Computed values

At the MS0 level, trigonal Ac1 Li3 Sb2 in P3̄m1, No. 164 shows a ΔEf of -0.9 eV/atom. According to DFT (PBEsol), tetragonal Ge2 Hf2 Ru1 in P4/mbm, No. 127 has a C33 of 250.8 GPa, a C44 of 108.1 GPa, a Poisson's ratio from the Hill-averaged bulk and shear moduli of 0.297, a longitudinal wave velocity of the polycrystalline aggregate of 4.903 km/s, an isotropic aggregate VS of 2.632 km/s and a θD^el of 342.1 K. At the r2SCAN meta-GGA level, orthorhombic Ag1 Au3 In4 O8 in Imm2, No. 44 shows a ΔEf of -1.2 eV/atom. According to LAK, L10 CoNi (started as P4/mmm) has a DOS near EF (about ±0.2 eV) of 0.606 states/eV per atom, an avg. Fermi velocity vF of 4.921 10⁵ m/s, a spin polarization near the Fermi level of -60.88 % and a maximum spin magnetic moment on a single atom of 1.985 μ_B. In the lab, CoNi (alloy, Fm-3m) shows an ordered moment of 1.8 μB (for Co, neutron diffuse scattering). According to HSE06+D3(BJ), triclinic C₁₁H₁₅CuCl₂N₂O₂ in P1, No. 1 (remark: doubtful: the result may have an error that comes from the set-up or the analysis) has an average electron effective mass of 7.29 m_e. At the HSE06 hybrid DFT level, MgV2O5 in Cmcm (at 3 GPa) shows a net spin moment of 0.2 μB per atom. According to r2SCAN meta-GGA, hexagonal Bi2 Mn6 Ni1 in P6̄2m, No. 189 (-1% biaxial strain in the (10-10) plane) (remark: doubtful) has a net spin moment of 0.0 μB per atom. According to r2SCAN meta-GGA, tetragonal As1 Ba4 Br1 Te2 in I4/mmm, No. 139 has a θD^el of 179.3 K. According to rVV10, Pd3TaTeSe7 in Pm has a mean atomic volume of 23 Å³/atom. At the SevenNet-l3i5 (machine-learned potential) level, orthorhombic Ag3 Ni1 Pt3 Sn1 in Amm2, No. 38 shows a mean atomic volume of 17 Å³/atom. According to r2SCAN+D3(BJ), monoclinic C₁₈H₁₄N₂O₂Se₂ in P2₁/c, No. 14 has a mean atomic volume of 10 Å³/atom. At the r2SCAN meta-GGA level, Ta4VW in Pmma shows a mean atomic volume of 17 Å³/atom. At the PBEsol+DMFT level, tetragonal F2 Fe1 Sn2 Te2 in P4̄m2, No. 115 shows a largest screened d-shell local moment in the paramagnetic phase of 3.702 μ_B and an instantaneous d-shell moment (maximum over sites) of 3.768 μ_B. At the r2SCAN meta-GGA level, Fe5Ga2Si in I4/mmm (remark: doubtful: it includes the strain energy of another functional's geometry) shows a ΔEf of 0.1 eV/atom. At the HSE06 hybrid DFT level, MgCd3Se2Te2 in P3m1 shows a calculated Eg^dir of 1.362 eV. According to BKS (force field), moganite (SiO₂) (+1.6% biaxial strain in the (010) plane) (remark: doubtful) has a mean atomic volume of 12 Å³/atom. Experimentally, unstrained SiO2 (C2/c) has a volume of 12.67 Å³/atom (298 K, diffraction). According to LDA+U, TlFeCl6 in R-3 (spins 120° spiral) has a net spin moment of 0.0 μB per atom. According to MACE-MPA-0 (machine-learned potential), NiZrGeAs in P4/nmm (at 4 GPa) has a mean atomic volume of 16 Å³/atom. At the HSE06 hybrid DFT level, tetragonal Ca2 Ge1 Si1 Sr2 in P4̄m2, No. 115 (at 3 GPa) shows a cell parameter a of 5.121 Å, a c-axis lattice parameter of 7.234 Å, a crystallographic density Dx of 3.117 g/cc, an average nearest-neighbor distance of 3.133 Å, a shortest bond length from Ca to its first coordination sphere of 3.131 Å and a d_max from Ca to its first coordination shell of 3.139 Å. According to PET-OMAD-S (machine-learned potential), Tl2PdSe2 in Immm has a GH of 8.11 GPa, an E_Hill of 22.57 GPa, a Poisson's ratio from the Hill-averaged bulk and shear moduli of 0.391, a longitudinal wave velocity of the polycrystalline aggregate of 2.259 km/s, an isotropic aggregate VS of 0.956 km/s and a θD^el of 109.8 K. At the PET-OMat-S (machine-learned potential) level, orthorhombic Ba1 Cu4 Sr2 in Immm, No. 71 shows a ΔEf of -0.1 eV/atom. At the HSE06+BSE level, triclinic C₁₁H₁₇NO₃ in P1, No. 1 (at 2 GPa) shows a binding energy E_bind of the lowest momentum-direct exciton of 1.798 eV, a photon energy of the first optically allowed exciton resonance of 4.196 eV and a real part of the complex refractive index at 589 nm with excitonic effects of 1.784. At the HSE06 hybrid DFT level, hexagonal O2 Sc3 Sn1 in P6₃/mmc, No. 194 shows a bulk modulus K of 128 GPa. According to PET-OMAD-S (machine-learned potential), Ta7Au6 in R-3m (remark: without LO-TO splitting) has a maximum zone-center phonon frequency (no LO-TO splitting) of 266 1/cm.